Calculated properties

r2SCAN run on MgZn2O3 (P3m1), neutral O vacancy (site 5 of 6), 36-atom cell finished: computed largest E_g near the Fermi energy = 1.318 eV, computed energy of the lowest unoccupied state relative to the highest occupied state = 1.318 eV; vs measured: MgZn2O3 (alloy, P63mc): band gap = 3.99 eV (film, optical transmission)
PBEsol run on monoclinic GeSnO₂ (Cm, no. 8) finished: volume per atom = 15.4 Å3/atom
WC run on tetragonal ZrCuInBi (P4/nmm, no. 129), (100) facet, slab thickness = 6.3 Å finished: work function φ = 4.08 eV
LDA run on monoclinic Ta₃Nb₂C₅ (C2/m, no. 12), neutral carbon vacancy defect (Vac_C) (site 2 of 3), supercell size: 30 atoms, reference: pure elements finished: defect formation enthalpy ΔH_f = 0.43 eV
r²SCAN+rVV10 run on HfVSe4 (P2/m), sheet, 2 layers finished: work function φ = 5.72 eV
r²SCAN+rVV10 run on InSb, (110)-oriented film, ~9 Å thick finished: computed energy gap = 0.93 eV
r²SCAN+rVV10 run on monoclinic Hf₂SSe₃ (Pm, no. 6), nanosheet, thickness 1 layer finished: CBM depth below vacuum = 5.04 eV
PBE run on monoclinic Sn₂Ge₂SeTe₃ (Cm, no. 8), (010) facet, slab thickness = 10.8 Å finished: CBM depth below vacuum = 4.08 eV